{"compound": "In3AlAs4", "space_group": "P3m1", "method": "SevenNet-l3i5+D3(BJ) (machine-learned potential)", "arithmetic mean of the Voigt and Reuss shear moduli [GPa]": 22.62, "E_VRH [GPa]": 59.98, "C11 [GPa]": 89.88, "C12 [GPa]": 42.45, "C13 [GPa]": 38.55, "C33 [GPa]": 97.30}
{"compound": "Ga3P2As", "space_group": "I-4m2", "method": "PET-OMAD-S (machine-learned potential)", "arithmetic mean of the Voigt and Reuss shear moduli [GPa]": 42.63, "E_VRH [GPa]": 107.1, "C11 [GPa]": 138.0, "C12 [GPa]": 27.46, "C13 [GPa]": 54.22, "C33 [GPa]": 110.9}
{"compound": "Pt2NiAg2Cu7", "space_group": "Pmm2", "method": "EAM (force field)", "arithmetic mean of the Voigt and Reuss shear moduli [GPa]": 37.11, "E_VRH [GPa]": 101.0, "νH": 0.361, "longitudinal wave velocity of the polycrystalline aggregate [km s⁻¹]": 3.783, "vt (polycrystal) [km s⁻¹]": 1.766, "θD^el [K]": 252.4}
{"compound": "ordered IrSi0.25Ge0.75", "space_group": "Pm", "method": "PET-OMat-S (machine-learned potential)", "arithmetic mean of the Voigt and Reuss shear moduli [GPa]": 73.35, "E_VRH [GPa]": 194.0, "νH": 0.323, "longitudinal wave velocity of the polycrystalline aggregate [km s⁻¹]": 4.566, "vt (polycrystal) [km s⁻¹]": 2.336, "θD^el [K]": 311.4}
{"compound": "CsCl-type AgCd", "system": "constrained to the MgAg lattice", "method": "PET-MAD-S 1.6 (machine-learned potential)", "arithmetic mean of the Voigt and Reuss shear moduli [GPa]": 18.97, "E_VRH [GPa]": 53.30, "C11 [GPa]": 96.23, "C12 [GPa]": 92.34, "C44 [GPa]": 54.25, "νH": 0.405}
{"compound": "ordered W0.125Mo0.875N", "space_group": "P-6m2", "method": "MACE-MPA-0 (machine-learned potential)", "arithmetic mean of the Voigt and Reuss shear moduli [GPa]": 210.2, "E_VRH [GPa]": 540.9, "C11 [GPa]": 682.2, "C12 [GPa]": 293.1, "C13 [GPa]": 248.6, "C33 [GPa]": 864.5}
{"compound": "NiPt2Pd3Ge3", "space_group": "Pm", "method": "MACE-MPA-0 (machine-learned potential)", "arithmetic mean of the Voigt and Reuss shear moduli [GPa]": 37.93, "E_VRH [GPa]": 105.6, "νH": 0.392, "longitudinal wave velocity of the polycrystalline aggregate [km s⁻¹]": 4.200, "vt (polycrystal) [km s⁻¹]": 1.770, "θD^el [K]": 241.5}
{"compound": "ordered Sn0.25Ge0.25Si0.5O2", "space_group": "Pm", "method": "SevenNet-l3i5+D3(BJ) (machine-learned potential)", "arithmetic mean of the Voigt and Reuss shear moduli [GPa]": 141.6, "E_VRH [GPa]": 356.0}
{"compound": "CuZn", "space_group": "Pm-3m", "system": "on the lattice of AuZn", "method": "PET-OMAD-S (machine-learned potential)", "arithmetic mean of the Voigt and Reuss shear moduli [GPa]": 12.53, "E_VRH [GPa]": 34.20, "C11 [GPa]": 42.81, "C12 [GPa]": 41.74, "C44 [GPa]": 39.22, "νH": 0.365, "expt.": "unstrained CuZn (bcc): Young's modulus 98.067 GPa (polycrystal)"}
{"compound": "ordered Ga0.75In0.25P0.75Sb0.25", "space_group": "Pmm2", "method": "PET-OMAD-S (machine-learned potential)", "arithmetic mean of the Voigt and Reuss shear moduli [GPa]": 32.54, "E_VRH [GPa]": 83.94}
{"compound": "AlGaInP3", "space_group": "Imm2", "method": "GFN1-xTB (tight binding)", "arithmetic mean of the Voigt and Reuss shear moduli [GPa]": 33.37, "E_VRH [GPa]": 86.69, "νH": 0.299, "hardness (Vickers, empirical estimate) [GPa]": 5.039, "longitudinal wave velocity of the polycrystalline aggregate [km s⁻¹]": 5.653, "vt (polycrystal) [km s⁻¹]": 3.028}
{"compound": "ordered Mg0.5Cd0.5S", "space_group": "R3m", "method": "PBEsol+D3", "arithmetic mean of the Voigt and Reuss shear moduli [GPa]": 16.41, "E_VRH [GPa]": 45.27, "C11 [GPa]": 91.61, "C12 [GPa]": 52.35, "C13 [GPa]": 45.58}
{"compound": "Cr6C5", "space_group": "C2/m", "method": "PET-OMat-S (machine-learned potential)", "arithmetic mean of the Voigt and Reuss shear moduli [GPa]": 141.6, "E_VRH [GPa]": 345.4, "νH": 0.220, "longitudinal wave velocity of the polycrystalline aggregate [km s⁻¹]": 8.073, "vt (polycrystal) [km s⁻¹]": 4.836, "θD^el [K]": 758.1}
{"compound": "Ir", "method": "MACE-MPA-0 (machine-learned potential)", "arithmetic mean of the Voigt and Reuss shear moduli [GPa]": 227.7, "E_VRH [GPa]": 584.0, "C11 [GPa]": 706.2, "C12 [GPa]": 317.5, "C44 [GPa]": 253.2, "νH": 0.282, "expt.": "shear modulus 210 GPa (fcc), Young's modulus 517 GPa (polycrystal, annealed), C11 600 GPa (fcc, single crystal, 298 K), C12 242 GPa (fcc, 298 K), C44 256 GPa (single crystal, 300 K), Poisson's ratio 0.26 (fcc, 293 K)"}
{"compound": "AlOsBa2O6", "space_group": "Fm-3m", "method": "MACE-MPA-0 (machine-learned potential)", "remark": "not the ground state", "arithmetic mean of the Voigt and Reuss shear moduli [GPa]": 74.23, "E_VRH [GPa]": 192.0, "C11 [GPa]": 219.9, "C12 [GPa]": 122.3, "C44 [GPa]": 98.40, "νH": 0.293}
{"compound": "Cr2MgSe4", "space_group": "Fd-3m", "system": "at 5 GPa", "method": "DFT (PBE)", "arithmetic mean of the Voigt and Reuss shear moduli [GPa]": 21.63, "E_VRH [GPa]": 59.96, "C11 [GPa]": 102.7, "C12 [GPa]": 80.34, "C44 [GPa]": 33.53, "largest on-site spin moment [μB]": 2.949}
{"compound": "MgPb2SeTe2", "space_group": "P-3m1", "system": "constrained to the Pb2CdSeTe2 lattice", "method": "PET-OMat-S (machine-learned potential)", "arithmetic mean of the Voigt and Reuss shear moduli [GPa]": 19.93, "E_VRH [GPa]": 51.19, "C11 [GPa]": 63.03, "C12 [GPa]": 25.94, "C13 [GPa]": 29.71, "C33 [GPa]": 58.69}
{"compound": "WO2", "space_group": "P6_3/mmc", "method": "r2SCAN+rVV10", "arithmetic mean of the Voigt and Reuss shear moduli [GPa]": 68.85, "E_VRH [GPa]": 173.5, "C11 [GPa]": 573.2, "C12 [GPa]": 193.9, "C13 [GPa]": 13.65}
{"compound": "ordered In0.5Ga0.25Al0.25P", "space_group": "Pmm2", "method": "PET-MAD-S 1.6+D3(BJ) (machine-learned potential)", "arithmetic mean of the Voigt and Reuss shear moduli [GPa]": 38.23, "E_VRH [GPa]": 97.88, "νH": 0.280, "hardness (Vickers, empirical estimate) [GPa]": 5.773, "longitudinal wave velocity of the polycrystalline aggregate [km s⁻¹]": 5.500, "vt (polycrystal) [km s⁻¹]": 3.040}
{"compound": "PdCs2I6", "space_group": "Fm-3m", "method": "PET-OMat-S (machine-learned potential)", "arithmetic mean of the Voigt and Reuss shear moduli [GPa]": 4.33, "E_VRH [GPa]": 10.86, "C11 [GPa]": 11.34, "C12 [GPa]": 5.41, "C44 [GPa]": 5.57, "νH": 0.255}
{"compound": "Sc2YN3", "space_group": "Cmcm", "method": "PET-OMat-S (machine-learned potential)", "arithmetic mean of the Voigt and Reuss shear moduli [GPa]": 65.63, "E_VRH [GPa]": 171.3}
{"compound": "VPtGeSi", "space_group": "Pm", "method": "PET-OMat-S (machine-learned potential)", "arithmetic mean of the Voigt and Reuss shear moduli [GPa]": 63.85, "E_VRH [GPa]": 167.2}
{"compound": "BaTaSbO6", "space_group": "F-43m", "method": "DFT (PBEsol)", "arithmetic mean of the Voigt and Reuss shear moduli [GPa]": 119.0, "E_VRH [GPa]": 296.4, "C11 [GPa]": 416.6, "C12 [GPa]": 82.76, "C44 [GPa]": 94.59}
{"compound": "GeSi2C3", "space_group": "I-4m2", "system": "on the lattice of PbSi2C3", "method": "PET-OMat-S (machine-learned potential)", "arithmetic mean of the Voigt and Reuss shear moduli [GPa]": 133.5, "E_VRH [GPa]": 274.0, "C11 [GPa]": 293.8, "C12 [GPa]": -20.99, "C13 [GPa]": 18.32, "C33 [GPa]": 248.7}